compound, space group, case, functional, remark, result, measured
In8As5Sb3, R3m, -, DFT (r2SCAN), -, density 5.558 g/cm³; mean distance to the nearest neighbour 2.686 Å; lattice constant a 4.440 Å; lattice constant c 87.08 Å; mean distance from the In site to its 4 nearest neighbours 2.721 Å, -
V5Cr, P4/mmm, -, hybrid DFT (HSE06), without LO-TO splitting, highest zone-center phonon frequency 288 cm-1, -
AlGa3Sb2Bi2, Fmm2, -, MACE-MPA-0 (machine-learned potential), -, shear modulus (Hill average) 21.00 GPa; Young's modulus (Hill average) 54.93 GPa; highest zone-centre vibration of the computed cell 270.1 cm⁻¹; energy of mixing from Ga2SbBi and Al2SbBi in the P-4m2 structure -1.520 meV/atom; Poisson's ratio (Hill average) 0.308; longitudinal speed of sound in a polycrystal 3.565 km/s, -
Be4SeS3, Amm2, -, DFT (r2SCAN), -, volume 15.8 Å³/atom, -
LiKI2, Cmcm, -, DFT-PBEsol, -, highest zone-centre vibration of the computed cell 325.7 cm⁻¹, -
Pb2GeSn, P3m1, -, DFT (LDA), -, formation energy 0.19 eV/atom, -
Zr2Se, P63/mmc, -, PET-OMat-S (machine-learned potential), -, volume 22.0 Å³/atom, Zr2Se (Pnnm): volume 19.91 Å³/atom (diffraction)
PtGeS2Se, C2/m, -, r2SCAN+rVV10, -, bulk modulus 30 GPa, -
TiCdCu2S4, I-42m, -1.5% uniaxial strain along [100], DFT (r2SCAN), -, volume 20.0 Å³/atom, -
Ti2PdAu3, P4mm, -, hybrid DFT (HSE06), -, elastic constant C33 308.9 GPa; elastic constant C44 78.20 GPa; Poisson's ratio (Hill average) 0.330, -
Al2PdSe4, I-42m, -, DFT-PBEsol, without LO-TO splitting, highest zone-center phonon frequency 396 cm-1, -
YV2Ga2, I4/mmm, -, HISS, without LO-TO splitting, highest zone-center phonon frequency 284 cm-1, -